{"compound": "orthorhombic Br2 F2 Sn1", "space_group": "Cmmm, No. 65", "system": "biaxially strained by +2.4% in the (010) plane", "method": "rVV10", "lowest optical phonon at the zone centre (negative if imaginary) [cm⁻¹]": 42.06}
{"compound": "trigonal Al3 In1 N4", "space_group": "P3m1, No. 156", "method": "DFT (LDA)", "hole mass (harmonic mean over directions) [m_e]": 0.721}
{"compound": "monoclinic Al4 As1 P3", "space_group": "Pm, No. 6", "system": "biaxially strained by +0.75% in the (100) plane", "method": "DFT (LDA)", "theoretical band gap [eV]": 1.33}
{"compound": "Pr2O3", "space_group": "P-3m1", "system": "-1% uniaxial strain along [0001]", "method": "DFT-PBEsol", "volume [Å³ per atom]": 14.4, "experiment": "unstrained Pr2O3 (P321): volume 15.40 Å³/atom (diffraction)"}
{"compound": "tetragonal O4 Si1 Zr1", "space_group": "I4̄m2, No. 119", "method": "DFT-PBEsol", "elastic constant C33 [GPa]": 323.1, "elastic constant C44 [GPa]": 43.78, "Poisson's ratio (Hill average)": 0.358, "longitudinal speed of sound in a polycrystal [km/s]": 8.021, "transverse speed of sound in a polycrystal [km/s]": 3.773, "elastic Debye temperature [K]": 561.6, "experiment": "O4 Si1 Zr1 (I41/amd): Debye temperature 718 K (single crystal, from elastic constants, mean sound speed from measured single-crystal elastic constants); O4 Si1 Zr1 (zircon, I41/amd): Poisson's ratio 0.25 (298 K), transverse speed of sound 4.828 km/s (single crystal, 298 K, Hill average from single-crystal elastic constants, ultrasonic pulse); O4 Si1 Zr1 (zircon, metamict): longitudinal speed of sound 8.308 km/s (single crystal, 298 K, metamict (radiation-damaged), Hill average from single-crystal elastic constants, ultrasonic pulse)"}
{"compound": "tetragonal Ca1 F4 Mg1", "space_group": "P4/mmm, No. 123", "system": "biaxially strained by -1% in the (100) plane", "method": "DFT-PBE", "volume [Å³ per atom]": 12.0}
{"compound": "monoclinic C2 O6 Ti1", "space_group": "C2, No. 5", "method": "SevenNet-l3i5 (machine-learned potential)", "shear modulus (Hill average) [GPa]": 37.16, "Young's modulus (Hill average) [GPa]": 98.04}
{"compound": "rhombohedral Ga2 Se2 Te1", "space_group": "R3̄m, No. 166", "system": "lattice parameters set to Sb₂Se₂Te values", "method": "r2SCAN+rVV10", "density of states within about 0.2 eV of the Fermi level [states/eV per atom]": 0.411}
{"compound": "tetragonal As2 K1 Mg2 Na1", "space_group": "P4mm, No. 99", "system": "biaxially strained by -1.5% in the (100) plane", "method": "HSE03", "theoretical band gap [eV]": 1.56}
{"compound": "BaSrTi2O6", "space_group": "P4/mmm", "system": "-1.5% uniaxial strain along [001]", "method": "rigid-ion Morse (force field)", "remark": "without LO-TO splitting", "highest zone-center phonon [cm⁻¹]": 709}
{"compound": "trigonal Al1 Ga1 P2", "space_group": "P3m1, No. 156", "method": "SevenNet-l3i5+D3(BJ) (machine-learned potential)", "volume [Å³ per atom]": 20.2}
{"compound": "orthorhombic Mo1 O9 Re1 Te1", "space_group": "Amm2, No. 38", "method": "SevenNet-l3i5 (machine-learned potential)", "lowest optical phonon at the zone centre (negative if imaginary) [cm⁻¹]": -235.0}
{"compound": "tetragonal Pb1 Se1 Sn1 Te1", "space_group": "P4/mmm, No. 123", "system": "uniaxially strained by +1.5% along [100]", "method": "DFT-PBE", "volume [Å³ per atom]": 31.7}
{"compound": "Pt1 S4 Se2 Sn2", "system": "two-dimensional structure, biaxial strain ε∥ = +0.8%", "method": "DFT (r2SCAN)", "electron affinity [eV]": 4.86}
{"compound": "trigonal Se2 Zr1", "space_group": "P3̄m1, No. 164", "method": "hybrid DFT (HSE06)", "remark": "doubtful: the step to a band edge, which was taken from another method's bands, may not hold here", "theoretical band gap [eV]": 0.62, "experiment": "band gap 1.2 eV (1T)"}
{"compound": "tetragonal Al1 As6 Ga2 In3", "space_group": "P4̄m2, No. 115", "system": "uniaxially strained by +2.4% along [100]", "method": "DFT-PBEsol", "energy relative to the unstrained cell [meV/atom]": 3.713, "uniaxial stress, positive in tension [GPa]": 1.935}
{"compound": "rhombohedral Mg1 O2 Zn1", "space_group": "R3̄m, No. 166", "method": "DFT-PBEsol", "volume [Å³ per atom]": 9.5}
{"compound": "trigonal Mo2 S7 Se1 W2", "space_group": "P3m1, No. 156", "method": "DFT-PBEsol", "hole mass (harmonic mean over directions) [m_e]": 0.833}
{"compound": "hexagonal O2 Si1", "space_group": "P6₂22, No. 180", "system": "biaxially strained by +1.5% in the (101̄0) plane", "method": "DFT-PBE", "energy relative to the unstrained cell [meV/atom]": 4.067, "mean in-plane stress, positive in tension [GPa]": 3.097}
{"compound": "rhombohedral Mg6 O7 Zn1", "space_group": "R3̄m, No. 166", "method": "DFT (r2SCAN)", "lattice constant a [Å]": 2.981, "lattice constant c [Å]": 51.06, "density [g/cm³]": 4.098, "mean distance to the nearest neighbour [Å]": 2.103, "shortest distance from Zn to its first shell of neighbours [Å]": 2.132, "longest distance from Zn to its first shell of neighbours [Å]": 2.132}
{"compound": "rhombohedral Cr4 S3 Se3", "space_group": "R3, No. 146", "system": "+1.6% [0001] uniaxial strain, lateral dimensions fixed", "method": "DFT-PBEsol", "theoretical band gap [eV]": 0.18}
{"compound": "tetragonal N2 V1 W1", "space_group": "P4/mmm, No. 123", "method": "WC", "magnetic moment [μB per atom]": 0.23}
{"compound": "monoclinic Ca1 Ga8 Sc1", "space_group": "C2/m, No. 12", "system": "applied [001]–[010] shear of +0.75%", "method": "DFT-PBEsol", "remark": "doubtful", "density of states within about 0.2 eV of the Fermi level [states/eV per atom]": 0.408}
{"compound": "trigonal Fe1 Ni3 Si2", "space_group": "P3̄m1, No. 164", "system": "at 6 GPa", "method": "DFT-PBE", "lattice constant a [Å]": 3.862, "lattice constant c [Å]": 4.945, "density [g/cm³]": 7.488, "mean distance to the nearest neighbour [Å]": 2.320, "shortest distance from Ni to its first shell of neighbours [Å]": 2.243, "longest distance from Ni to its first shell of neighbours [Å]": 2.616}
{"compound": "tetragonal Nb1 Ru6 Ta1", "space_group": "P4/mmm, No. 123", "method": "DFT (LDA)", "lattice constant a [Å]": 3.822, "lattice constant c [Å]": 7.643, "density [g/cm³]": 13.09, "mean distance to the nearest neighbour [Å]": 2.702, "shortest distance from Nb to its first shell of neighbours [Å]": 2.702, "longest distance from Nb to its first shell of neighbours [Å]": 2.702}
{"compound": "tetragonal Ge1 Mg1 O2", "space_group": "P4/nmm, No. 129", "method": "rVV10", "remark": "doubtful", "electron effective mass [electron masses]": 0.49}
{"compound": "rhombohedral Ag2 Nb1 O6 Ta1", "space_group": "R3̄, No. 148", "method": "mBJ", "theoretical band gap [eV]": 1.64}
{"compound": "rhombohedral Co3 Fe1 Mn1 Ni3", "space_group": "R3̄m, No. 166", "method": "PET-OMat-S (machine-learned potential)", "formation energy [eV per atom]": -0.03}
{"compound": "orthorhombic F2 Mn3 O4", "space_group": "Pnnm, No. 58", "method": "DFT (r2SCAN)", "largest spin moment on one atom [μB]": 3.830}
{"compound": "monoclinic Mo1 P4 Ta2 V1", "space_group": "Pm, No. 6", "method": "DFT-PBEsol", "density of states within about 0.2 eV of the Fermi level [states/eV per atom]": 0.390}
{"compound": "orthorhombic Hf1 O9 Pb3 Ti2", "space_group": "Pmm2, No. 25", "method": "SCAN", "remark": "doubtful: it includes the strain energy of another functional's geometry", "formation energy [eV per atom]": -2.68}
{"compound": "monoclinic Ni1 Sb1 Se4", "space_group": "P2/m, No. 10", "method": "DFT-PBEsol", "density [g/cm³]": 6.617, "mean distance to the nearest neighbour [Å]": 2.491, "lattice constant a [Å]": 5.131, "lattice constant b [Å]": 3.725, "lattice constant c [Å]": 6.519, "β of the conventional cell [°]": 91.49}